Tersoff (force field) run on hexagonal diamond (carbon) finished: K_0 = 446 GPa; vs measured: C (diamond, Fd-3m): bulk modulus = 442 GPa (isothermal)
HSE06@PBE run on wurtzite ZnS in P63mc, (11-20) surface, 7.6 Å film finished: calculated lowest direct bandgap = 3.937 eV; vs measured: bulk ZnS (P63mc): band gap = 3.87 eV
PET-OMat-S (machine-learned potential) run on TiB (titanium monoboride) in Pnma, No. 62, (0 0 1) face, 6.7 Å slab finished: γ_surf = 2.93 J/m2
PBEsol run on W2MoSi6 in C222 finished: lowest optical-branch frequency at the BZ center (negative for an imaginary mode) = 156.4 cm^-1
PBEsol run on Si₂GeN₄ (0 1 0) in P2₁/m, No. 11, 5.9 Å slab finished: mean nearest-neighbour (NN) spacing = 1.692 Å, geometric slab thickness excluding atomic radii = 4.954 Å, min. internuclear distance = 1.613 Å
LDA+U run on TiGe₂O₆ (0 0 1) in C2, No. 5, 17.6 Å slab (remark: doubtful: it includes the strain energy of another functional's geometry) finished: γ_surf = 0.43 J/m2
MS2 run on LiZnN in F-43m, (110) surface, 10.4 Å film (remark: doubtful: it includes the strain energy of another functional's geometry) finished: γ_surf = 1.15 J/m2
PBE run on Na₂La₂Sb₂O (1 0 0) in Imm2, No. 44, 4.7 Å slab finished: mean nearest-neighbour (NN) spacing = 2.663 Å, geometric slab thickness excluding atomic radii = 4.445 Å, min. internuclear distance = 2.226 Å
SevenNet-l3i5 (machine-learned potential) run on HfTi₂NbN₄ in P3m1, No. 156, Mo substitutional on Ti (Mo_Ti) (site 1 of 2), site fraction 1/8 finished: substitutional energy = 2.92 eV
PBEsol run on rutile TiO2 in P42/mnm, Nb substituting for Ti, 1 in 8 finished: substitutional energy = 1.14 eV
PBEsol+D3(BJ) run on 4H-tin disulfide, two-dimensional structure, thickness of 3 layers finished: ionization energy = 6.66 eV; vs measured: SnS2 (P-3m1): ionisation energy = 6.54 eV
WC run on hexagonal diamond silicon (0001), hydrogen-terminated film, 9.5 Å thick finished: electron affinity = 3.80 eV
HSE06@PBE run on chalcopyrite silver gallium selenide (1 1 0), 8.4 Å slab finished: calculated VBM–CBM gap = 2.37 eV; vs measured: bulk AgGaSe2 (I-42d): band gap = 1.8 eV (powder, optical band gap)
PBE run on CdSb4 in P21/c, (001) surface, 13.6 Å film finished: electron affinity = 4.62 eV
PBE0@PBE run on ordered Zn₀.₂₅Cd₀.₇₅Te in P4̄3m, No. 215 finished: calculated maximum gap around the Fermi energy = 2.567 eV, calculated E_LUMO − E_HOMO = 2.567 eV
TPSS run on ordered PbS₀.₅Se₀.₅ (1 0 0) in P4/nmm, No. 129, 4.3 Å slab finished: electron affinity = 3.01 eV